DFT-r2SCAN run on Dy2Al (Pnma) finished: wavelength of the reflectance dip = 440 nm, reflectance at the dip = 47 %
DFT-r2SCAN run on GdPtSn (P-62m) finished: principal EFG component V_zz at the Gd site = 6.30 ×10²¹ V/m², Gd quadrupolar asymmetry parameter η_Q = 0.34, modulus of the gadolinium nuclear quadrupole coupling e²Qq/h = 193 MHz, maximum gadolinium nuclear quadrupole resonance (NQR) frequency = 98.6 MHz, principal EFG component V_zz at the Sn site = 8.23 ×10²¹ V/m², Sn quadrupolar asymmetry parameter η_Q = 0.48
r2SCAN+rVV10 run on BePo (beryllium polonide) (P63mc) finished: density of states effective mass for electrons = 2.2 m0, effective density of states in the conduction band at 300 K = 8.4e+19 per cm³, energy separation between the two lowest conduction bands = 0.09 eV, m_h* = 0.52 m0, m*_DOS,h = 0.84 m0, VB effective density of states at 300 K = 1.9e+19 per cm³
DFT-r2SCAN run on Na2Rh2TiO6 (C2/m) finished: energy separation between the two highest valence bands = 0.10 eV
DFT-r2SCAN run on Hf2NbZn (P4/mmm) finished: imaginary dielectric function ε_2 (interband only) at 3 eV = 19, imaginary dielectric function ε_2 (interband only) at 5 eV = 11
DFT-HSE06 run on PbTiO3 (lead titanate) (R-3c) finished: calculated minimum direct band gap = 2.68 eV, calculated SOC-corrected band gap = 2.64 eV, calculated spin-orbit-corrected direct band-gap energy = 2.66 eV
DFT-r2SCAN run on CaPd3S4 (Pm-3n) finished: L* = 71, colour parameter a* = 4, b* = 1, C* = 4
DFT-r2SCAN run on NdRuSi3 (I4mm) finished: mean Nd Bader volume = 18.6 Å3, mean Ru Bader volume = 21.1 Å3, mean Si Bader volume = 16.1 Å3
DFT-r2SCAN run on CrB3 (R-3m) finished: B_0 = 197 GPa
DFT-HSE06 run on Ra2Po3 (P-1) finished: calculated band-gap energy = 1.08 eV
DFT-r2SCAN run on type-I clathrate Si (Pm-3n) finished: K/G = 1.65, v_l = 8.56 km s⁻¹, transverse wave speed c_T = 4.96 km s⁻¹, average elastic wave velocity v_m = 5.51 km s⁻¹, θ_D = 577 K, κ_min = 1.3 W/m·K [expt.: Si (Fd-3m): longitudinal speed of sound = 8.43 km/s (approximate, anisotropic), transverse speed of sound = 5.84 km/s (approximate, anisotropic), Debye temperature = 645 K (compiled low-temperature limit)]
r2SCAN+rVV10 run on Cs2Sc2Sb2S (I4/mmm) finished: B_0 = 30 GPa